According to r2SCAN, a neutral Cr vacancy in CdInCrS4 (Imma) (Cr-rich) has a formation energy of 5.71 eV. At the r2SCAN+rVV10 level, LaGaTe2 (lanthanum gallium telluride) (No. 166) shows a net magnetic moment μ of 0.00 μ_B/atom. According to r2SCAN, La3IrPt (R3) has a net magnetic moment μ of 0.05 μ_B/atom. According to r2SCAN, AcPtAl (P213) has a net magnetic moment μ of 0.00 μ_B/atom. At the QSGW with the vertex level, GaSb (gallium antimonide) shows a vertex-corrected QSGW band gap of 1.06 eV and a minimum direct band gap from QSGW with vertex corrections of 1.06 eV. Measurements on GaSb (F-43m) find a band gap of 0.8 eV (80 K, optical absorption edge) and a band gap of 0.72 eV (sphalerite). According to r2SCAN, intermetallic Er2CuGa3 (No. 156) has a volume per atom of 19.1 Å3/atom. At the r2SCAN+rVV10 level, Pd5AgSi (palladium silver silicide) (No. 123) shows a bulk modulus B0 of 173 GPa. According to r2SCAN0, ZnTiF6 (zinc titanium fluoride) (No. 148) has a computed band gap Eg of 7.86 eV. At the r2SCAN+rVV10 level, double perovskite Ca2ScSbO6 shows a formation energy from the elements of -3.04 eV/atom. At the r2SCAN level, Ba3MoN3 (barium molybdenum nitride) (No. 176) shows a volume per atom of 24.6 Å3/atom. According to r2SCAN+rVV10, the (100) surface of Ho2O2Te (I4/mmm) (remark: 4f levels left out) has an ionization potential (semilocal DFT) of 4.27 eV and an EA (semi-local DFT) of 2.90 eV. According to r2SCAN+rVV10, Sc5Pb3 (P63/mcm) has a bulk modulus B0 of 75 GPa. At the r2SCAN level, WN2 (tungsten nitride) (No. 181) shows a density of 5.65 g/cm^3, an E_hull (compound itself excluded from the hull) of 173 meV atom⁻¹ and a cohesive energy Ec of 6.15 eV/atom. In the lab, WN2 (hexagonal) shows a density of 7700 kg/m³. At the r2SCAN level, intermetallic MgPd5Hg2 (No. 139) shows a volume per atom of 16.3 Å3/atom. According to r2SCAN, intermetallic Sr2Mg7(01-12) surface (No. 166) has a specific surface energy of 0.66 J/m2. At the r2SCAN level, Ru3Al2B2 (ruthenium aluminum boride) (No. 65) shows a net magnetic moment μ of 0.00 μ_B/atom.